Computed values

MnPdPtCo (P4mm); GGA-PBE; density: 12.37 g/cc; nearest-neighbor distance averaged over all atoms: 2.549 Å; cell parameter a: 2.895 Å; lattice parameter c: 6.654 Å; ⟨d⟩ from the Pd site to its 13 NNs: 2.805 Å
Mg4As2O9 (#165), P-3c1 order with 67% unlike pairs; GGA-PBE; density: 4.229 g/cc; nearest-neighbor distance averaged over all atoms: 1.904 Å; cell parameter a: 5.115 Å; lattice parameter c: 13.55 Å
NiVO3 (#63); r²SCAN; density: 3.851 g/cc; nearest-neighbor distance averaged over all atoms: 1.822 Å; cell parameter a: 5.329 Å; b-axis lattice constant: 9.685 Å; lattice parameter c: 5.268 Å; ⟨d⟩ from the Ni site to its 5 NNs: 1.991 Å
Cs2PdBr3Cl (#38); GGA-PBEsol; density: 3.895 g/cc; nearest-neighbor distance averaged over all atoms: 2.704 Å; cell parameter a: 4.776 Å; b-axis lattice constant: 10.54 Å; lattice parameter c: 10.97 Å; ⟨d⟩ from the Cs site to its 8 NNs: 3.610 Å
Ag5InBiO6 (#149); GGA-PBEsol; density: 8.413 g/cc; nearest-neighbor distance averaged over all atoms: 2.137 Å; cell parameter a: 5.855 Å; lattice parameter c: 6.376 Å; ⟨d⟩ from the Bi site to its 6 NNs: 2.228 Å
MgGeZn2O4 (#6); GGA-PBEsol; density: 4.786 g/cc; nearest-neighbor distance averaged over all atoms: 1.966 Å; cell parameter a: 5.327 Å; b-axis lattice constant: 3.288 Å; lattice parameter c: 5.804 Å; angle between the a and c axes of the conventional cell: 95.32 °
PbSiO3 (Pm-3m); GGA-PBE; density: 8.941 g/cc; nearest-neighbor distance averaged over all atoms: 2.029 Å; cell parameter a: 3.747 Å; ⟨d⟩ from the Si site to its 6 NNs: 1.874 Å; vs lab value: PbSiO3 (alamosite, P2/c): density = 6.5 g/cm³
KCu2BN2 (#139); r²SCAN; density: 4.719 g/cc; nearest-neighbor distance averaged over all atoms: 1.867 Å; cell parameter a: 3.907 Å; lattice parameter c: 9.454 Å; ⟨d⟩ from the Cu site to its 4 NNs: 2.203 Å
Y3GaN4 (#156); GGA-PBE; density: 4.901 g/cc; nearest-neighbor distance averaged over all atoms: 2.162 Å; cell parameter a: 3.764 Å; lattice parameter c: 10.84 Å; ⟨d⟩ from the Y site to its 4 NNs: 2.256 Å
TaWCo (#156); GGA-PBE; density: 15.31 g/cc; nearest-neighbor distance averaged over all atoms: 2.650 Å; cell parameter a: 2.801 Å; lattice parameter c: 6.763 Å; ⟨d⟩ from the Co site to its 12 NNs: 2.733 Å
TiO2 (P42/nmc); LDA; density: 4.734 g/cc; nearest-neighbor distance averaged over all atoms: 1.885 Å; cell parameter a: 3.343 Å; lattice parameter c: 5.013 Å; ⟨d⟩ from the Ti site to its 4 NNs: 1.885 Å; vs lab value: TiO2 (phase not stated): density = 4.2 g/cm³ (300 K)
Nb3Hf2C2N3 (#44); r²SCAN; density: 10.29 g/cc; nearest-neighbor distance averaged over all atoms: 2.223 Å; cell parameter a: 3.169 Å; b-axis lattice constant: 4.487 Å; lattice parameter c: 15.92 Å; ⟨d⟩ from the Nb site to its 6 NNs: 2.241 Å
YIn2N3 (#71); GGA-PBE; density: 7.314 g/cc; nearest-neighbor distance averaged over all atoms: 2.352 Å; cell parameter a: 3.384 Å; b-axis lattice constant: 4.857 Å; lattice parameter c: 9.960 Å; ⟨d⟩ from the In site to its 6 NNs: 2.381 Å
ZrMoN2 (P-6m2); r²SCAN; density: 6.955 g/cc; nearest-neighbor distance averaged over all atoms: 2.102 Å; cell parameter a: 3.641 Å; lattice parameter c: 4.474 Å; ⟨d⟩ from the Zr site to its 4 NNs: 2.136 Å
Sn3SiGe2N6 (#12); r²SCAN; density: 7.003 g/cc; nearest-neighbor distance averaged over all atoms: 1.993 Å; cell parameter a: 5.208 Å; b-axis lattice constant: 9.024 Å; lattice parameter c: 6.429 Å; angle between the a and c axes of the conventional cell: 105.7 °
TaMoTe4 (#164); rev-vdW-DF2; density: 8.344 g/cc; nearest-neighbor distance averaged over all atoms: 2.768 Å; cell parameter a: 3.604 Å; lattice parameter c: 27.86 Å; ⟨d⟩ from the Ta site to its 6 NNs: 2.792 Å
GdPt5 (#191); GGA-PBEsol; density: 17.61 g/cc; nearest-neighbor distance averaged over all atoms: 2.726 Å; cell parameter a: 5.297 Å; lattice parameter c: 4.394 Å; ⟨d⟩ from the Gd site to its 18 NNs: 3.314 Å
Ta4CN3 (#65); GGA-PBEsol; density: 15.20 g/cc; nearest-neighbor distance averaged over all atoms: 2.172 Å; cell parameter a: 6.226 Å; b-axis lattice constant: 8.793 Å; lattice parameter c: 3.105 Å; ⟨d⟩ from the Ta site to its 6 NNs: 2.199 Å
Ta7WCN5 (#38); GGA-PBE; density: 15.25 g/cc; nearest-neighbor distance averaged over all atoms: 2.172 Å; cell parameter a: 6.237 Å; b-axis lattice constant: 6.200 Å; lattice parameter c: 8.633 Å; Ta-site bond distance averaged over the first neighbor shell: 2.194 Å
WRu11 (#155); GGA-PBE; density: 12.88 g/cc; nearest-neighbor distance averaged over all atoms: 2.650 Å; cell parameter a: 4.729 Å; lattice parameter c: 25.88 Å; ⟨d⟩ from the W site to its 12 NNs: 2.705 Å
ZrSiO4 (#13); GGA-PBEsol; density: 4.535 g/cc; nearest-neighbor distance averaged over all atoms: 1.818 Å; cell parameter a: 5.291 Å; b-axis lattice constant: 5.362 Å; lattice parameter c: 5.326 Å; angle between the a and c axes of the conventional cell: 117.3 °; vs lab value: ZrSiO4 (zircon, I41/amd): density = 4500 kg/m³
PtLiGe2 (Pnnm); GGA-PBEsol; density: 9.167 g/cc; nearest-neighbor distance averaged over all atoms: 2.495 Å; cell parameter a: 5.039 Å; b-axis lattice constant: 6.005 Å; lattice parameter c: 4.158 Å; ⟨d⟩ from the Li site to its 8 NNs: 2.540 Å
Ge2BiSbSe5 (#160); rev-vdW-DF2; density: 6.112 g/cc; nearest-neighbor distance averaged over all atoms: 2.771 Å; cell parameter a: 4.016 Å; lattice parameter c: 50.82 Å; Se-site bond distance averaged over the first neighbor shell: 2.886 Å
rutile GeO2 (P42/mnm); GGA-PBEsol; density: 6.105 g/cc; nearest-neighbor distance averaged over all atoms: 1.890 Å; cell parameter a: 4.435 Å; lattice parameter c: 2.893 Å; ⟨d⟩ from the Ge site to its 6 NNs: 1.900 Å; vs lab value: density = 6.3 g/cm³ (tetragonal), a = 4.395, c = 2.859 Å (rutile)
HgZn4S3Se2 (#160); GGA-PBEsol; density: 5.487 g/cc; nearest-neighbor distance averaged over all atoms: 2.364 Å; cell parameter a: 3.933 Å; lattice parameter c: 48.55 Å; ⟨d⟩ from the Hg site to its 4 NNs: 2.534 Å
K2Te (#62); GGA-PBEsol; density: 2.867 g/cc; nearest-neighbor distance averaged over all atoms: 3.455 Å; cell parameter a: 8.636 Å; b-axis lattice constant: 5.277 Å; lattice parameter c: 10.46 Å; K-site bond distance averaged over the first neighbor shell: 3.954 Å; vs lab value: K2Te (phase not stated): density = 2.51 g/cm³ (cubic)
Pb2TiSnO6 (#87); LDA; density: 9.048 g/cc; nearest-neighbor distance averaged over all atoms: 2.086 Å; cell parameter a: 5.569 Å; lattice parameter c: 8.013 Å; ⟨d⟩ from the Pb site to its 12 NNs: 2.807 Å
fcc Cu; GGA-PBEsol; density: 9.307 g/cc; nearest-neighbor distance averaged over all atoms: 2.522 Å; cell parameter a: 3.566 Å; ⟨d⟩ from the Cu site to its 12 NNs: 2.522 Å; vs lab value: density = 8.9 g/cm³ (fcc, 298 K), a = 3.615 Å (diffraction)
ZrVO4 (Pmc21); GGA-PBEsol; density: 3.275 g/cc; nearest-neighbor distance averaged over all atoms: 1.866 Å; cell parameter a: 3.845 Å; b-axis lattice constant: 9.224 Å; lattice parameter c: 5.895 Å; ⟨d⟩ from the Zr site to its 5 NNs: 2.021 Å
rhombohedral LaGaO3 (R-3c), started as R3c; GGA-PBE; density: 7.024 g/cc; nearest-neighbor distance averaged over all atoms: 2.084 Å; cell parameter a: 5.590 Å; lattice parameter c: 13.45 Å; minimum nearest-neighbour distance for Ga: 2.002 Å; vs lab value: a = 5.543, c = 13.437 Å (trigonal); LaGaO3 (perovskite, Pnma): density = 7.208 g/cm³ (from unit-cell volume)
In4Ga3Sb6As (#160); GGA-PBEsol; density: 5.618 g/cc; nearest-neighbor distance averaged over all atoms: 2.678 Å; cell parameter a: 4.448 Å; lattice parameter c: 76.28 Å; ⟨d⟩ from the Sb site to its 4 NNs: 2.741 Å
BeTiN2 (#187); PBE+D3(BJ); density: 3.192 g/cc; cell parameter a: 3.133 Å; lattice parameter c: 5.197 Å; ⟨d⟩ from the Ti site to its 3 NNs: 1.809 Å